compound & symmetry & system & theory & remark & theoretical energy band gap [eV] & experiment \\
\hline
rhombohedral HgPb$_{3}$S$_{3}$Se & R3m, rhombohedral & - & r2SCAN meta-GGA & - & 0.71 & - \\
rhombohedral LiNiC$_{2}$O$_{6}$ & R-3, rhombohedral & - & HSE06 hybrid DFT & doubtful: the run may have ended in a false, metastable or unconverged electronic or spin state & 0.00 & - \\
trigonal Ba$_{2}$NiAg$_{3}$Si$_{2}$ & P3m1, trigonal & - & r2SCAN+SOC & - & 0.00 & - \\
rhombohedral zinc metagermanate & R-3c, rhombohedral & in the ZnSnO$_{3}$ lattice & PBE0 & - & 2.32 & - \\
tetragonal RhCo$_{3}$Ag$_{3}$Cu & P-4m2, tetragonal & biaxial ε$_{∥}$ = -2.25%, (110) plane & PBEsol+DMFT & - & 0.00 & - \\
monoclinic CHN$_{5}$O$_{3}$ & Cc, monoclinic & - & PBE0 & - & 5.61 & - \\
trigonal Mo$_{2}$VSe$_{2}$Te$_{4}$ & P3m1, trigonal & biaxial ε$_{∥}$ = +2%, (0001) plane & DFT-LDA & - & 0.00 & - \\
C2H6Zn & P21/c & at 3 GPa & HSE06+D3 & - & 5.26 & - \\
orthorhombic Cd$_{5}$S$_{3}$Se$_{2}$ & Immm, orthorhombic & +1.5% shear deformation between [001] and [100] & HSE06 hybrid DFT & - & 0.61 & - \\
CsTmS2 & R-3m & - & DFT (PBEsol) & - & 0.00 & - \\
orthorhombic Mo$_{3}$NbCN$_{2}$ & Imm2, orthorhombic & - & MS-B86bl & - & 0.00 & - \\
rhombohedral Ca$_{4}$ZnSe$_{5}$ & R-3m, rhombohedral & - & r2SCAN meta-GGA & - & 2.42 & - \\
rhombohedral Lu$_{2}$C & R-3m, rhombohedral & - & PBEsol+SOC & - & 0.00 & - \\
monoclinic KGeVCl$_{6}$ & C2, monoclinic & moments aligned ↑↑↓↓ & SCAN0 & - & 3.04 & - \\
Cs2CaSnO4 & P-1 & P-1 order & HSE12s & - & 4.19 & - \\
tetragonal LaPdAuSn$_{2}$ & P4/nmm, tetragonal & +0.75% uniaxial deformation along [110] & r2SCAN meta-GGA & - & 0.00 & - \\
monoclinic C$_{18}$H$_{12}$N$_{2}$O$_{2}$ & C2, monoclinic & at 6 gigapascals & HISS & - & 3.70 & - \\
rhombohedral Tl$_{6}$WO$_{12}$ & R-3, rhombohedral & - & HSE06 hybrid DFT & - & 1.45 & - \\
infinite-layer SrCuO$_{2}$ & - & biaxial ε$_{∥}$ = -2.4%, (100) plane & WC & - & 0.00 & unstrained SrCuO2 (phase not stated): optical gap 1.8 eV (charge-transfer gap) \\
orthorhombic Ta$_{3}$Co & Cmmm, orthorhombic & at 8 gigapascals & MGGAC & - & 0.00 & - \\
Y4Au3Sb & I4/mmm & on the lattice of Ca4Au3Sb & DFT-LDA & - & 0.00 & - \\
A15 Nb$_{3}$Si & Pm-3n, cubic & uniaxially strained by +2.4% along [001], zero transverse strain & HSE06 hybrid DFT & - & 0.00 & unstrained Nb3Si (Pm-3n): band gap 0 eV (a metal, no gap) \\
rhombohedral CsNa$_{2}$Bi & R3m, rhombohedral & - & HSE12s & - & 0.26 & - \\
Al3BN2P2 & P3m1 & - & LAK & - & 0.00 & - \\
monoclinic CsCuAs & C2/m, monoclinic & biaxial ε$_{∥}$ = -1%, (100) plane & HSE12s & - & 0.00 & - \\
C6F6 & P21/c & - & HSE06+D3(BJ) & - & 4.72 & C6F6 (fluorographene): optical gap 3.8 eV (298 K, sheets dispersed in acetone, band-to-band emission peak, photoluminescence) \\
Pb3SeSTe & C2/c & - & B3PW91 & - & 1.25 & - \\
cubic NiCu & Pm-3m, cubic & - & PBEsol+DMFT & - & 0.00 & - \\
rhombohedral In$_{3}$Te$_{4}$ & R-3m, rhombohedral & -1.6% uniaxial deformation along [1-100] & HSE06+D3(BJ) & - & 0.00 & - \\
tetragonal YSc$_{2}$Pd$_{3}$ & P4/mmm, tetragonal & - & vdW-DF-C09 & - & 0.00 & - \\
hexagonal HfCuGa & P-62m, hexagonal & - & r2SCAN meta-GGA & - & 0.00 & - \\
ZrTiSi4 & P-1 & +1.5% shear strain between [100] and [010] & N12-SX & - & 0.00 & - \\